First-principles data

formula & space group & system & method & remark & result & measured \\
\hline
CuNiSn$_2$ & #164 & - & PBE & - & average DOS within approximately ±0.2 eV of the Fermi level 0.406 states/eV per atom; mean Fermi speed 8.358 10⁵ m/s & - \\
MoReTe4 & P-6m2 & - & r2SCAN & doubtful & average DOS within approximately ±0.2 eV of the Fermi level 0.326 states/eV per atom; max. atomic spin moment m$_s$ 0.868 μB & - \\
SrZrCu$_4$Si$_4$ & #99 & on the lattice of SrZrPd4Si4 & r2SCAN & - & average DOS within approximately ±0.2 eV of the Fermi level 0.276 states/eV per atom & - \\
TiRu$_2$Al & #123 & - & LDA & - & average DOS within approximately ±0.2 eV of the Fermi level 0.610 states/eV per atom; mean Fermi speed 3.962 10⁵ m/s & - \\
Sr$_2$TiNbO$_6$ & #123 & +1.2% biaxial strain in the (110) plane & PBEsol & - & average DOS within approximately ±0.2 eV of the Fermi level 0.213 states/eV per atom; E(ε) − E(0) 4.021 meV per atom; direction-averaged in-plane stress σ$_{ip}$ (positive for tension) 4.546 GPa & - \\
ZrHfS$_4$ & #187 & - & PBE+D3(BJ) & doubtful & average DOS within approximately ±0.2 eV of the Fermi level 0.141 states/eV per atom & - \\
Fe$_2$As & #129 & spins ferromagnetic & PBE & - & average DOS within approximately ±0.2 eV of the Fermi level 0.979 states/eV per atom; degree of spin polarisation around E$_F$ -73.87 %; max. atomic spin moment m$_s$ 2.187 μB & Fe2As (Cu2Sb type, P4/nmm): ordered moment 2.05 μB (for Fe, site M(II)) \\
Ta$_2$MoC$_3$ & #164 & - & WC & - & average DOS within approximately ±0.2 eV of the Fermi level 0.423 states/eV per atom & - \\
VZr$_2$N$_3$ & #139 & - & PBEsol & - & average DOS within approximately ±0.2 eV of the Fermi level 0.554 states/eV per atom; degree of spin polarisation around E$_F$ 33.74 %; max. atomic spin moment m$_s$ 1.049 μB & - \\
HfSnSe$_2$Te$_2$ & - & nanosheet & r2SCAN & - & average DOS within approximately ±0.2 eV of the Fermi level 0.244 states/eV per atom & - \\
HfZr4N5 & C2/m & on the lattice of HfTi4N5 & PBEsol & - & average DOS within approximately ±0.2 eV of the Fermi level 0.263 states/eV per atom & - \\
L12 Fe3Pt & Pm-3m & at 3 GPa & PBE & - & average DOS within approximately ±0.2 eV of the Fermi level 1.038 states/eV per atom; mean Fermi speed 3.013 10⁵ m/s; degree of spin polarisation around E$_F$ -63.64 %; max. atomic spin moment m$_s$ 2.736 μB & Fe3Pt (Pm-3m) at ambient pressure: ordered moment 2.7 μB (for Fe) \\
Y$_2$AgO$_4$ & #139 & at 4 GPa & PBEsol & doubtful & average DOS within approximately ±0.2 eV of the Fermi level 0.073 states/eV per atom & - \\
W$_2$CoPt & #25 & at 4 GPa & LDA & - & average DOS within approximately ±0.2 eV of the Fermi level 0.547 states/eV per atom; mean Fermi speed 4.633 10⁵ m/s & - \\
PtPdNi2 & R3m & on the lattice of FePdNi2 & WC & - & average DOS within approximately ±0.2 eV of the Fermi level 1.441 states/eV per atom; mean Fermi speed 2.968 10⁵ m/s; degree of spin polarisation around E$_F$ -56.10 %; max. atomic spin moment m$_s$ 0.753 μB & - \\
Fe$_2$CoNi & #123 & -2.25% biaxial strain in the (001) plane & r2SCAN & - & average DOS within approximately ±0.2 eV of the Fermi level 1.025 states/eV per atom; mean Fermi speed 3.021 10⁵ m/s; degree of spin polarisation around E$_F$ -74.40 %; max. atomic spin moment m$_s$ 3.084 μB & - \\
MnFeCoGa & #216 & - & PBE & - & average DOS within approximately ±0.2 eV of the Fermi level 0.971 states/eV per atom; mean Fermi speed 1.154 10⁵ m/s; degree of spin polarisation around E$_F$ 89.46 %; max. atomic spin moment m$_s$ 2.430 μB & - \\
alpha-La & - & started as P63/mmc & LDA & - & average DOS within approximately ±0.2 eV of the Fermi level 1.418 states/eV per atom; shear modulus (VRH average) 16.34 GPa; Young's modulus E in the Hill approximation 41.53 GPa; elastic stiffness c11 54.84 GPa; elastic stiffness c12 23.40 GPa; elastic stiffness c13 13.30 GPa & shear modulus 14.3 GPa (α, dhcp), Young's modulus 37.9 GPa \\
PdAu$_7$ & #65 & -3% uniaxial strain along [100], other dimensions held & PBE & - & average DOS within approximately ±0.2 eV of the Fermi level 0.315 states/eV per atom & - \\
L10 NiCu & - & -0.8% biaxial strain in the (001) plane & LDA & doubtful & average DOS within approximately ±0.2 eV of the Fermi level 1.055 states/eV per atom & - \\
B1 YSb & - & on the lattice of YBi & PBE & - & average DOS within approximately ±0.2 eV of the Fermi level 0.141 states/eV per atom & - \\
Cu$_2$NiSn & #38 & +0.75% uniaxial strain along [100] & PBEsol & - & average DOS within approximately ±0.2 eV of the Fermi level 0.430 states/eV per atom; E(ε) − E(0) 0.393 meV per atom; uniaxial stress (tension positive) 1.307 GPa & - \\
FeCo$_2$Pd & #99 & - & LDA (VWN) & - & average DOS within approximately ±0.2 eV of the Fermi level 0.910 states/eV per atom; mean Fermi speed 3.226 10⁵ m/s; degree of spin polarisation around E$_F$ -61.38 %; max. atomic spin moment m$_s$ 2.771 μB & - \\
Sn$_5$GeSi$_2$ & #8 & - & PBEsol & - & average DOS within approximately ±0.2 eV of the Fermi level 0.034 states/eV per atom & - \\
L10 NiFe & - & - & PBE & - & average DOS within approximately ±0.2 eV of the Fermi level 0.638 states/eV per atom; mean Fermi speed 4.685 10⁵ m/s; degree of spin polarisation around E$_F$ -44.29 %; max. atomic spin moment m$_s$ 2.633 μB & NiFe (alloy, Fm-3m): ordered moment 2.6 μB (for Fe, neutron diffuse scattering) \\
ScTaP$_2$ & #194 & - & PBEsol & - & average DOS within approximately ±0.2 eV of the Fermi level 0.130 states/eV per atom & - \\
Zr2HfN3 & Immm & - & PBE & - & average DOS within approximately ±0.2 eV of the Fermi level 0.314 states/eV per atom & - \\
fcc Al & - & at 4 GPa & r2SCAN & - & average DOS within approximately ±0.2 eV of the Fermi level 0.341 states/eV per atom; mean Fermi speed 15.32 10⁵ m/s; orientationally averaged unscreened plasma frequency 12.37 eV; ρ$_{0λ}$ averaged over transport directions 5.386 10⁻¹⁶ Ω m² & Al (Fm-3m) at ambient pressure: plasma energy 15 eV, product of resistivity and mean free path 7.6 10⁻¹⁶ Ω m² (single crystal, by Fuchs' model, residual resistivity against thickness) \\
TaHf$_5$ & #189 & on the lattice of ScHf5 & rSCAN & - & average DOS within approximately ±0.2 eV of the Fermi level 1.023 states/eV per atom & - \\
TiCoNiAl & #99 & - & PBEsol & - & average DOS within approximately ±0.2 eV of the Fermi level 0.847 states/eV per atom; mean Fermi speed 2.623 10⁵ m/s; degree of spin polarisation around E$_F$ 3.91 %; max. atomic spin moment m$_s$ 0.618 μB & - \\
TiSSe & - & nanosheet, on the lattice of MoSSe & PBE & - & average DOS within approximately ±0.2 eV of the Fermi level 0.374 states/eV per atom & - \\
V$_3$S$_4$Se$_2$ & #164 & - & LDA (VWN) & doubtful & average DOS within approximately ±0.2 eV of the Fermi level 0.747 states/eV per atom & - \\